1. CaLaAuZn(110) slab (space group F$\bar{4}$3m), 7.7 Å thick film: HISS+SOC electron work function 2.95 eV
2. Mg$_5$In$_6$Al(001) slab (space group Immm), 20.4 Å thick film: r2SCAN+rVV10 γ$_{surf}$ 0.76 J/m^2
3. Ta$_2$Fe$_3$Ga(10$\bar{1}$0) slab (space group P6$_3$/mmc), 12.5 Å thick film: HSEsol mean density of states in a window of roughly ±0.2 eV centred on E$_F$ 0.565 states/eV per atom, spin polarisation near the Fermi level 21.04 %, maximum site-projected spin moment 3.270 Bohr magnetons
4. Cu$_8$Si (space group I4/mmm): PBEsol atomic volume 11.4 A^3/atom
5. Ag$_8$In$_3$ (space group C2/m): r2SCAN minimum nearest-neighbour distance 2.935 Å
6. HfZr$_2$S$_3$Se$_3$, neutral zirconium monovacancy (site 2 of 2) in a sheet, supercell size: 27 atoms: HSEsol (remark: doubtful) ionization energy 6.87 eV
7. Cu$_7$Ge (space group Fm$\bar{3}$m), neutral germanium monovacancy, supercell size: 32 atoms: OFR2 mean density of states in a window of roughly ±0.4 eV centred on E$_F$ 0.324 states/eV per atom
8. GeSe2 (space group I-42d), S substituting for Se, 1 in 32: r2SCANh calculated largest gap near E$_F$ 2.680 eV, calculated ε(lowest unoccupied) − ε(highest occupied) 2.680 eV; vs experimental value: undoped GeSe2 (amorphous): optical gap 2.2 eV (optical absorption)
9. AuCu$_2$InSn$_4$ (space group P$\bar{3}$m1), substitutional palladium impurity at the copper site, substituted fraction x = 1/8: MACE-MPA-0 (machine-learned potential) substitution energy E$_{sub}$ -1.09 eV
10. V$_8$Ni (space group I4/mmm), neutral vanadium monovacancy (14-fold site), supercell size: 27 atoms: r2SCAN mean density of states in a window of roughly ±0.4 eV centred on E$_F$ 1.131 states/eV per atom
11. NiAl$_2$O$_4$ (space group I4$_1$/amd), substitutional gold impurity at the aluminum site, substituted fraction x = 1/8: r2SCAN mean density of states in a window of roughly ±0.4 eV centred on E$_F$ 0.157 states/eV per atom, spin polarisation near the Fermi level -61.78 %, net spin magnetic moment per cell 8.002 Bohr magnetons, maximum site-projected spin moment 1.721 Bohr magnetons
12. HfGeO$_4$ (space group P2$_1$2$_1$2): MACE-MPA-0 (machine-learned potential) B$_0$ 185 GPa; vs experimental value: HfGeO4 (I41/a): bulk modulus 242 GPa (high-pressure angle-dispersive powder X-ray diffraction)
13. Cu2ZnGeTe4 (space group I-4), Ir substituting for Cu (site 2 of 2), 1 in 8: r2SCAN (remark: doubtful) substitution energy E$_{sub}$ 1.58 eV
14. CuMoO$_4$-III(100) slab (space group P$\bar{1}$), 4.6 Å thick film: HSE06 (remark: not the ground state) net magnetization 0.17 μB per atom
15. Ga3BP4 (space group P-4m2), Hg substituting for Ga (site 2 of 2), 1 in 12: TASK (remark: doubtful) net spin magnetic moment per cell 0.265 Bohr magnetons, maximum site-projected spin moment 0.025 Bohr magnetons
16. AlNb$_2$W$_5$ (space group Pm): r2SCAN θ$_D$ from elastic constants 346.1 K
17. D0c Pt$_3$Al, substitutional tungsten impurity at the platinum site (site 1 of 2), dopant: W, 4.17%: MS1 mean density of states in a window of roughly ±0.4 eV centred on E$_F$ 0.491 states/eV per atom
18. L10 CoPt (space group P4/mmm), Ta substituting for Co, 1 in 16: optPBE-vdW mean density of states in a window of roughly ±0.4 eV centred on E$_F$ 1.152 states/eV per atom, spin polarisation near the Fermi level -54.80 %, net spin magnetic moment per cell 31.55 Bohr magnetons, maximum site-projected spin moment 1.831 Bohr magnetons
19. IrZnIn2 (space group P63/mmc): HSE12 calculated energy band gap 0.00 eV
20. Ir$_3$Co$_5$Ni$_2$ (space group P3m1), substitutional gold impurity at the iridium site (next to 9 Ir and 3 Ni), dopant: Au, 16.7%: rMS-RPBEl mean density of states in a window of roughly ±0.4 eV centred on E$_F$ 1.016 states/eV per atom, spin polarisation near the Fermi level -36.38 %, net spin magnetic moment per cell 21.71 Bohr magnetons, maximum site-projected spin moment 2.018 Bohr magnetons
21. Hf$_4$SSe$_3$Te$_4$ (space group Pm), substitutional tantalum impurity at the hafnium site (site 3 of 4), substituted fraction x = 1/8: rVV10 mean density of states in a window of roughly ±0.4 eV centred on E$_F$ 0.304 states/eV per atom
22. Ca$_2$Pd$_3$(110) slab (space group Cmce), 9.4 Å thick film: HSE06 electron work function 3.43 eV
23. NbMo$_2$(110) slab (space group I4/mmm), 11.2 Å thick film: HISS (remark: doubtful) mean density of states in a window of roughly ±0.2 eV centred on E$_F$ 0.565 states/eV per atom
24. Zr$_6$GeBi$_2$(10$\bar{1}$0) slab (space group P$\bar{6}$2m), 6.6 Å thick film: HISS (remark: doubtful: the average over energy may be far from the value at the Fermi level itself, and can even change the other way) mean density of states in a window of roughly ±0.2 eV centred on E$_F$ 0.517 states/eV per atom